Computed values

trigonal Ru3MoHf2 in P-3m1; a learned potential, on a structure that the potential relaxed and DFT didn't; volume by a learned potential, on a structure that it relaxed and DFT didn't: 16.03 Å³ per atom; formation energy by a learned potential, on a structure that it relaxed and DFT didn't: -0.384 eV per atom; energy above rivals by a learned potential, on a structure that it relaxed and DFT didn't: 176 meV per atom
orthorhombic PtCs2Ge in Cmcm; a learned potential, on a structure that the potential relaxed and DFT didn't; volume by a learned potential, on a structure that it relaxed and DFT didn't: 50.32 Å³ per atom; formation energy by a learned potential, on a structure that it relaxed and DFT didn't: -0.199 eV per atom; energy above rivals by a learned potential, on a structure that it relaxed and DFT didn't: 50 meV per atom
tetragonal Pt5Zr2Sc2Li2 in I4/mmm; a learned potential, on a structure that the potential relaxed and DFT didn't; volume by a learned potential, on a structure that it relaxed and DFT didn't: 16.88 Å³ per atom; formation energy by a learned potential, on a structure that it relaxed and DFT didn't: -0.948 eV per atom; energy above rivals by a learned potential, on a structure that it relaxed and DFT didn't: 41 meV per atom
LiMoGa2 in I4/mmm; a learned potential, on a structure that the potential relaxed and DFT didn't; volume by a learned potential, on a structure that it relaxed and DFT didn't: 14.28 Å³ per atom; formation energy by a learned potential, on a structure that it relaxed and DFT didn't: -0.066 eV per atom; energy above rivals by a learned potential, on a structure that it relaxed and DFT didn't: 204 meV per atom
LiSr3NbN4 in Pnna; a learned potential, on a structure that the potential relaxed and DFT didn't; volume by a learned potential, on a structure that it relaxed and DFT didn't: 16.43 Å³ per atom; formation energy by a learned potential, on a structure that it relaxed and DFT didn't: -1.007 eV per atom; energy above rivals by a learned potential, on a structure that it relaxed and DFT didn't: 16 meV per atom
tetragonal PtTi2Sb3 in P-4m2; a learned potential, on a structure that the potential relaxed and DFT didn't; volume by a learned potential, on a structure that it relaxed and DFT didn't: 19.92 Å³ per atom; formation energy by a learned potential, on a structure that it relaxed and DFT didn't: -0.476 eV per atom; energy above rivals by a learned potential, on a structure that it relaxed and DFT didn't: 143 meV per atom
rhombohedral ScAuSe2 in R-3m; a learned potential, on a structure that the potential relaxed and DFT didn't; volume by a learned potential, on a structure that it relaxed and DFT didn't: 25.45 Å³ per atom; formation energy by a learned potential, on a structure that it relaxed and DFT didn't: -1.114 eV per atom; energy above rivals by a learned potential, on a structure that it relaxed and DFT didn't: 111 meV per atom
monoclinic Hf7O10F8 in Pc; a learned potential, on a structure that the potential relaxed and DFT didn't; volume by a learned potential, on a structure that it relaxed and DFT didn't: 12.15 Å³ per atom; formation energy by a learned potential, on a structure that it relaxed and DFT didn't: -3.927 eV per atom; energy above rivals by a learned potential, on a structure that it relaxed and DFT didn't: 37 meV per atom
orthorhombic PtMgLi2S3 in Pmmn; a learned potential, on a structure that the potential relaxed and DFT didn't; volume by a learned potential, on a structure that it relaxed and DFT didn't: 17.89 Å³ per atom; formation energy by a learned potential, on a structure that it relaxed and DFT didn't: -1.150 eV per atom; energy above rivals by a learned potential, on a structure that it relaxed and DFT didn't: 135 meV per atom
rhombohedral Li5Si2B in R-3m; a learned potential, on a structure that the potential relaxed and DFT didn't; volume by a learned potential, on a structure that it relaxed and DFT didn't: 14.45 Å³ per atom; formation energy by a learned potential, on a structure that it relaxed and DFT didn't: -0.166 eV per atom; energy above rivals by a learned potential, on a structure that it relaxed and DFT didn't: 104 meV per atom
orthorhombic Pt3Re5 in Amm2; a learned potential, on a structure that the potential relaxed and DFT didn't; volume by a learned potential, on a structure that it relaxed and DFT didn't: 14.55 Å³ per atom; formation energy by a learned potential, on a structure that it relaxed and DFT didn't: -0.139 eV per atom; energy above rivals by a learned potential, on a structure that it relaxed and DFT didn't: 62 meV per atom
Na12BeTe3F8 in I-43m; a learned potential, on a structure that the potential relaxed and DFT didn't; volume by a learned potential, on a structure that it relaxed and DFT didn't: 17.12 Å³ per atom; formation energy by a learned potential, on a structure that it relaxed and DFT didn't: -2.357 eV per atom; energy above rivals by a learned potential, on a structure that it relaxed and DFT didn't: 13 meV per atom
cubic GaPt in P2_13; a learned potential, on a structure that the potential relaxed and DFT didn't; volume by a learned potential, on a structure that it relaxed and DFT didn't: 14.62 Å³ per atom; formation energy by a learned potential, on a structure that it relaxed and DFT didn't: -0.710 eV per atom; energy above rivals by a learned potential, on a structure that it relaxed and DFT didn't: -80 meV per atom [measured: formation enthalpy = -114.6 kJ/mol (298 K, direct synthesis calorimetry)]
BaPbF6 in Cmme; a learned potential, on a structure that the potential relaxed and DFT didn't; volume by a learned potential, on a structure that it relaxed and DFT didn't: 14.95 Å³ per atom; formation energy by a learned potential, on a structure that it relaxed and DFT didn't: -2.832 eV per atom; energy above rivals by a learned potential, on a structure that it relaxed and DFT didn't: 33 meV per atom [measured: BaPbF6 (R-3m): volume = 15.08 Å³/atom (diffraction)]
cubic In13Ni4Y3 in Pm-3n; a learned potential, on a structure that the potential relaxed and DFT didn't; volume by a learned potential, on a structure that it relaxed and DFT didn't: 21.01 Å³ per atom; formation energy by a learned potential, on a structure that it relaxed and DFT didn't: -0.401 eV per atom; energy above rivals by a learned potential, on a structure that it relaxed and DFT didn't: 14 meV per atom
LiHfO in R-3m; a learned potential, on a structure that the potential relaxed and DFT didn't; volume by a learned potential, on a structure that it relaxed and DFT didn't: 11.61 Å³ per atom; formation energy by a learned potential, on a structure that it relaxed and DFT didn't: -1.960 eV per atom; energy above rivals by a learned potential, on a structure that it relaxed and DFT didn't: 124 meV per atom